Simulation summary

Q: What does r²SCAN+rVV10 give for Ba1 C1 F2 Mn1 O3 (P6$_{3}$/m)?
A: The maximum local spin moment is 4.301 μ_B.

Task: estimate the optB88-vdW result for Ir1 O6 Sr4 (R-3c).
Answer: maximum local spin moment 0.577 μ_B

Q: What does r²SCAN+rVV10 give for the (11-20) surface of KMnSbI6 (P312) (11.3 Å film) (remark: doubtful: the result may have an error that comes from the set-up or the analysis)?
A: The maximum local spin moment is 4.598 μ_B.

Q: What does r²SCAN give for cubic thallium manganese chloride?
A: The maximum local spin moment is 4.486 μ_B.
When TlMnCl3 (phase not stated) is measured, the ordered moment is 4.7 μB (for Mn, 4.2 K, neutron diffraction).

Q: What does r²SCAN give for Cs4 O4 Rh1 (C2/m)?
A: The maximum local spin moment is 1.630 μ_B and the median of the optical transition energies is 6.058 eV.

Task: estimate the r²SCAN+rVV10 result for the (101) surface of Tl2MnCl2Br4 (I4/mmm) (22.8 Å film).
Answer: maximum local spin moment 3.095 μ_B

Task: estimate the DSH result for neutral H at an interstitial site in Ca3 In1 N3 (P6$_{3}$/m) (28-atom host supercell) (remark: doubtful).
Answer: maximum local spin moment 0.033 μ_B

Q: What does r²SCAN give for C2 Cl1 Cs1 N2 Ni1 (I4/mmm)?
A: The maximum local spin moment is 1.621 μ_B.

Q: What does HSE give for Tb2O3 (P-3m1)?
A: The maximum local spin moment is 5.913 μ_B.

Q: What does GGA-PBEsol give for a substitutional Re impurity at the Al site (4-fold site) in theta-alumina (substitution level 1/12) (remark: doubtful: two programs disagree under PBEsol)?
A: The maximum local spin moment is 1.041 μ_B.

Task: estimate the GGA-PBEsol result for a neutral Np-on-Na antisite in Na4 Np1 O5 (I4/m) (30-atom host supercell) (remark: doubtful).
Answer: maximum local spin moment 2.321 μ_B

Q: What does GGA-PBEsol give for the Ge2 Np1 Pd2 (100) surface (I4/mmm) (slab thickness = 6.2 Å) (remark: doubtful: the result may have an error that comes from the set-up or the analysis)?
A: The maximum local spin moment is 3.888 μ_B.

Q: What does TM give for a substitutional Cr impurity at the Nb site in niobium diarsenide (C2/m) (Cr doping level: 16.7%)?
A: The maximum local spin moment is 1.657 μ_B.

Q: What does r²SCAN+D3(BJ) give for a neutral In vacancy (site 1 of 2) in In2Ga2S3Te (P3m1) (32-atom cell)?
A: The maximum local spin moment is 0.102 μ_B.

Task: estimate the HSE result for the Cl6 In1 Ni1 Rb1 (11-20) surface (P312) (slab thickness = 6.3 Å).
Answer: maximum local spin moment 1.704 μ_B

Task: estimate the r²SCAN result for Cl substituting for S (site 1 of 3) in La3NiInS7 (P63) (1 in 14) (remark: not the ground state; doubtful: the run may have ended in a false, metastable or unconverged electronic or spin state).
Answer: maximum local spin moment 1.200 μ_B

Task: estimate the HSEsol result for C1 Na1 Np1 O5 (Pmn2$_{1}$).
Answer: maximum local spin moment 1.560 μ_B

Task: estimate the SCAN+rVV10 result for Gd3InO6 (Cmc21).
Answer: maximum local spin moment 6.834 μ_B

Task: estimate the optB88-vdW result for Br1 I5 Ti1 Zr1 (Cm) (remark: doubtful: the k-mesh, or the interpolation on it, may be too coarse).
Answer: maximum local spin moment 0.802 μ_B

Q: What does GGA-PBEsol give for the cobalt(II) oxide (10-10) surface (P6$_{3}$mc) (slab thickness = 9.3 Å) (remark: not the ground state)?
A: The maximum local spin moment is 1.907 μ_B.

Q: What does PBEsol+SOC give for Ba2 Mn1 S3 (Pnma) (remark: not the ground state)?
A: The maximum local spin moment is 4.144 μ_B and the largest orbital moment magnitude on any atom is 0.006 μ_B.
In the lab, it shows an ordered moment of 3.38 μB (orthorhombic Pnma, single crystal, for Mn, 4 K, single-crystal neutron diffraction).

Q: What does GGA-PBEsol give for Cr3 Fe1 Mn2 O8 (R-3m)?
A: The maximum local spin moment is 3.700 μ_B.

Q: What does SOGGA give for a neutral missing Ge atom in Al2 Ge1 O4 (Ama2) (42-atom host supercell) (remark: doubtful: the run may have ended in a false, metastable or unconverged electronic or spin state)?
A: The maximum local spin moment is 0.000 μ_B.

Task: estimate the WC result for the F6 K1 Mn1 V1 (11-20) surface (P312) (slab thickness = 5.5 Å).
Answer: maximum local spin moment 4.609 μ_B